DFT results

- Cs3KTc2O8 in C2/m: DFT (r2SCAN) unsigned quadrupole coupling constant (QCC) of Tc 41.8 MHz, highest nuclear quadrupole resonance frequency of technetium 6.96 MHz
- Y<sub>3</sub>ScZn<sub>2</sub> in Pmc2<sub>1</sub>, orthorhombic: DFT (r2SCAN) hyperbolic window width 0.00 eV, mean imaginary part of the interband dielectric function from 800 to 2500 nm 38
- Ni<sub>9</sub>RuGa<sub>2</sub> in P4/mmm, tetragonal: DFT (r2SCAN) unscreened Drude plasma energy 4.48 eV, lowest of the three principal unscreened plasma energies 4.26 eV, lowest plasmon frequency 12.94 eV, −Re(ε)/Im(ε) at a wavelength of 633 nm 0.53, solar absorptance of an opaque sample 32 %, visible light transmittance of a 10 nm film 18 %
- Mg3ZrPt2 in Pmc21: DFT (r2SCAN) volume per atom 19 Å3/atom
- MnFe<sub>4</sub>Ir<sub>15</sub> in P4/mmm, tetragonal: DFT (r2SCAN) theoretical bandgap 0.0 eV
- ZrCoAl<sub>4</sub> in Pmma, orthorhombic: DFT (r2SCAN) σ<sub>abs</sub>/V for a small spherical nanoparticle in water at λ = 400–700 nm 12 μm²/μm³, σ<sub>abs</sub>/V for a small spherical nanoparticle in water at λ = 700–1350 nm 4.0 μm²/μm³
- K2MnCl2F2 in I4/mmm: r2SCAN+U energy separation to the next valence band of the same spin 0.30 eV
- Pb<sub>4</sub>Sn<sub>2</sub>Sb<sub>2</sub>O<sub>13</sub> in Imm2, orthorhombic: DFT (r2SCAN) E above hull 0.0 meV/atom, atomisation energy per atom 4.46 eV per atom, ρ 8.46 g cm⁻³, formation energy E<sub>f</sub> calculated with spin–orbit coupling (SOC) -1.547 eV per atom
- AcMnIO<sub>6</sub> in P312, trigonal: DFT (r2SCAN) net magnetic moment μ 0.0 Bohr magnetons per atom
- SrPt6P2 in Pa-3: DFT (r2SCAN) volume per atom 17 Å3/atom; vs observed: volume = 16.90 Å³/atom (296 K, diffraction)
- Ca<sub>2</sub>Ti<sub>3</sub>O<sub>8</sub> in P6<sub>3</sub>mc, hexagonal: DFT (r2SCAN) closest Ti–O contact distance 1.92 Å, closest Ca–O contact distance 2.15 Å
- TmMgIn in P-62m, hexagonal: DFT (r2SCAN) closest Mg–In contact distance 2.88 Å, closest Tm–In contact distance 3.19 Å
- La<sub>5</sub>CuBi<sub>3</sub> in P6<sub>3</sub>/mcm, hexagonal: r2SCAN+rVV10 worst-axis ρ<sub>0λ</sub> 51.2 ×10⁻¹⁶ Ω m², current spin polarization 28 %
- Cr2Ir3Zn in P4/mmm: DFT (r2SCAN) σ<sub>abs</sub>/V for a small spherical nanoparticle in water at λ = 400–700 nm 9.6 μm²/μm³, σ<sub>abs</sub>/V for a small spherical nanoparticle in water at λ = 700–1350 nm 3.5 μm²/μm³
- CaNbB<sub>4</sub> in P6/mmm, hexagonal: DFT (r2SCAN) enthalpy of formation -0.6 eV per atom
- ScCr2Al4 in I4/mmm: DFT (r2SCAN) closest Cr–Cr contact distance 2.55 Å, closest Al–Al contact distance 2.61 Å, closest Sc–Al contact distance 2.85 Å